DFT results

According to DFT-r2SCAN, Pt2SSe [P-4m2] has an a of 3.581 Å, a c lattice constant of 6.279 Å, a ρ of 10.34 g cm⁻³ and a ⟨d_NN⟩ of 2.361 Å.
At the DFT-r2SCAN level, Mg₂Sc₂Pt₃ [R-3m] (ε_biax = +3% in the (0001) plane) shows an a of 4.716 Å, a c lattice constant of 20.92 Å, a ρ of 8.950 g cm⁻³, a ⟨d_NN⟩ of 2.660 Å, a distance from platinum to the closest atom in its first coordination shell of 2.636 Å and a maximum distance from Pt to its first-shell neighbors of 3.172 Å.
According to r2SCAN+rVV10, Sn4H8N2S2 [C2/c] has an a of 14.28 Å, a lattice parameter b of 5.548 Å, a c lattice constant of 13.35 Å, a ρ of 3.656 g cm⁻³, a ⟨d_NN⟩ of 1.769 Å and a conventional unit cell angle β of 98.90 °.
According to DFT-r2SCAN, Lu₃Ru₂Al [P4/mmm] (ε_biax = -1.2% in the (001) plane) has an a of 3.342 Å, a c lattice constant of 10.38 Å, a ρ of 10.80 g cm⁻³, a ⟨d_NN⟩ of 2.878 Å, a distance from ruthenium to the closest atom in its first coordination shell of 2.824 Å and a maximum distance from Ru to its first-shell neighbors of 2.909 Å.
At the DFT-r2SCAN level, InGa₆As₆Sb [R3m] (under an applied pressure of 4 GPa) shows an a of 4.025 Å, a c lattice constant of 69.25 Å, a ρ of 5.663 g cm⁻³, a ⟨d_NN⟩ of 2.434 Å, a distance from arsenic to the closest atom in its first coordination shell of 2.402 Å and a maximum distance from As to its first-shell neighbors of 2.592 Å.
At the rVV10 level, C₃₆H₃₀N₄ [P-1] (under an applied pressure of 2 GPa) shows an a of 6.434 Å, a lattice parameter b of 9.087 Å, a c lattice constant of 10.33 Å, a ρ of 1.447 g cm⁻³, a ⟨d_NN⟩ of 1.167 Å and a distance from hydrogen to the closest atom in its first coordination shell of 1.083 Å. When C36H30N4 (P-1) is measured, a = 6.993, b = 9.675, c = 10.909 Å (single crystal, 296 K, single-crystal X-ray diffraction, on the paper's own axes).
At the DFT-PBEsol level, BaPt [P6₃/mmc] shows an a of 5.003 Å, a c lattice constant of 5.397 Å, a ρ of 9.437 g cm⁻³ and a ⟨d_NN⟩ of 2.943 Å. Experimentally, it has a = 5.057, c = 5.42 Å (293 K, diffraction).
According to r2SCAN+D3(BJ), Ta₂SnS₄Se₂ [P3m1] (ε_biax = +1.2% in the (0001) plane) has an a of 3.485 Å, a c lattice constant of 19.14 Å, a ρ of 6.327 g cm⁻³, a ⟨d_NN⟩ of 2.565 Å, a distance from selenium to the closest atom in its first coordination shell of 2.673 Å and a maximum distance from Se to its first-shell neighbors of 2.677 Å.
According to DFT-HSE06, NaLiSc₂S₄ [P3m1] has an a of 3.709 Å, a c lattice constant of 25.84 Å, a ρ of 2.676 g cm⁻³, a ⟨d_NN⟩ of 2.629 Å, a distance from lithium to the closest atom in its first coordination shell of 2.646 Å and a maximum distance from Li to its first-shell neighbors of 2.794 Å.
At the DFT-r2SCAN level, Mg₃Cu₂Zn₂P₄ [P-3m1] (ε_[11-20] = -0.8%, uniaxial) shows an a of 3.913 Å, a c lattice constant of 13.50 Å, a ρ of 4.243 g cm⁻³, a ⟨d_NN⟩ of 2.445 Å, a distance from zinc to the closest atom in its first coordination shell of 2.387 Å and a maximum distance from Zn to its first-shell neighbors of 2.852 Å.
According to DFT-PBEsol, Sr₂Au₄AgSn₃ [P-4m2] has an a of 4.677 Å, a c lattice constant of 10.96 Å, a ρ of 9.881 g cm⁻³ and a ⟨d_NN⟩ of 2.861 Å.
According to HSE06+D3, CS2 [Cmce] (+4.5% biaxial strain in the (010) plane) has an a of 6.947 Å, a lattice parameter b of 5.317 Å, a c lattice constant of 9.984 Å, a ρ of 1.371 g cm⁻³, a ⟨d_NN⟩ of 1.543 Å and a distance from carbon to the closest atom in its first coordination shell of 1.543 Å. In experiments on CS2 (Cmce), a = 6.344, b = 5.524, c = 8.997 Å (single crystal, 143 K, single-crystal X-ray diffraction, on the paper's own axes). In experiments on unstrained CS2 (Cmce), the density is 1.554 g/cm³.